Simulation summary

Formula, Symmetry, System, Method, Remark, Result, lab value
BaGeF6, R-3m, -, WC, -, volume 13.8 Å3/atom, volume = 13.63 Å³/atom (diffraction)
Ti4CN3, Pmmm, -3% biaxial strain in the (010) plane, DFT-LDA, -, maximum distance from C to its first-shell neighbors 2.125 Å; relative change in the (010) interplanar spacing 1.495 %, -
Cd3O8Sn5, #99, -, PBE+D3(BJ), -, formation energy per atom -1.03 eV per atom, -
La2ScFeO6, P4/mmm, -, r2SCAN meta-GGA, -, net magnetic moment μ 0.43 μB per atom, -
O9Pb3SnTi2, #99, -, DFT (PBEsol), -, effective mass of electrons 0.77 m_0, -
CdHgPF, P-6m2, -, DFT-LDA, -, formation energy per atom -0.72 eV per atom, -
K2ClBr, P4/mmm, at 4.5 GPa, GW (G0W0@PBE), -, calculated band gap 7.71 eV, -
ordered Ge1.5Si1.5N4, #174, under uniaxial strain of +3% in the [0001] direction, PBE0@PBE, -, calculated band gap 5.14 eV, -
C14 Laves phase NbFe2, P63/mmc, -1.5% biaxial strain in the (0001) plane, TPSS, doubtful, net magnetic moment μ 0.15 μB per atom, -
GeInScSe4, #119, +2% (001) biaxial strain, DFT (PBEsol), -, cell parameter a 5.583 Å; unit cell dimension c 10.85 Å; calculated density 5.387 g/cm^3; mean NN distance 2.682 Å; shortest Sc–neighbor distance in the first coordination shell 2.666 Å; maximum distance from Sc to its first-shell neighbors 2.792 Å, -
ordered Hf0.25Zr0.25Ti0.5O2, #6, "uniaxial [010] strain of +3%, laterally clamped", DFT (PBEsol), -, mean NN distance 1.968 Å; shortest O–neighbor distance in the first coordination shell 1.881 Å; maximum distance from O to its first-shell neighbors 2.320 Å, -
ordered Hf2Zr0.5Ti0.5SiO8, #115, -, DFT-LDA, -, volume 11.4 Å3/atom, -
Pb3SSeTe, #156, -, DFT (PBEsol), -, volume 29.0 Å3/atom, -
AgAl2CuSe4, #82, -, DFT (PBEsol), -, cell parameter a 5.722 Å; unit cell dimension c 11.11 Å; calculated density 4.944 g/cm^3; mean NN distance 2.431 Å; shortest Cu–neighbor distance in the first coordination shell 2.414 Å; maximum distance from Cu to its first-shell neighbors 2.414 Å, -
Pd4Y3, #148, -, r2SCAN meta-GGA, -, volume 20.6 Å3/atom, -
AsCdPZn2, #99, -, LAK, -, density of electronic states g(E) within roughly 0.2 eV on either side of the Fermi level 0.179 states/eV per atom, -
GaN6Sc4Y, #8, "ε_biax = +1% in the (100) plane, all other strains zero", r2SCAN meta-GGA, -, mean NN distance 2.190 Å; shortest N–neighbor distance in the first coordination shell 2.139 Å; maximum distance from N to its first-shell neighbors 2.621 Å, -
ordered Ta0.75Nb0.25C, #65, -, PW91, doubtful: it includes the strain energy of another functional's geometry, formation energy per atom -0.64 eV per atom, -
rock-salt SbSn, #225, under uniaxial strain of +0.5% in the [001] direction, WC, -, density of electronic states g(E) within roughly 0.2 eV on either side of the Fermi level 0.470 states/eV per atom; avg. Fermi velocity vF 13.21 10⁵ m/s, -
Cu4SnAs4, P-43m, -, r2SCAN meta-GGA, -, formation energy per atom 0.14 eV per atom, -
AuBi4, #125, -, MACE-MPA-0 (machine-learned potential), -, volume 30.0 Å3/atom, -
wurtzite OZn, -, under uniaxial strain of +3% in the [0001] direction, PBEsol0, -, calculated band gap 3.02 eV, "unstrained OZn (wurtzite, P63mc): band gap = 3.2 eV"
C5Si, #156, +1.5% (0001) biaxial strain, r2SCAN meta-GGA, -, calculated band gap 1.97 eV, -
AlNiTi, #38, under uniaxial strain of +2% in the [010] direction, PET-OMat-S (machine-learned potential), -, energy relative to the unstrained structure 3.462 meV atom⁻¹; axial stress under uniaxial loading (tensile positive) 3.888 GPa, -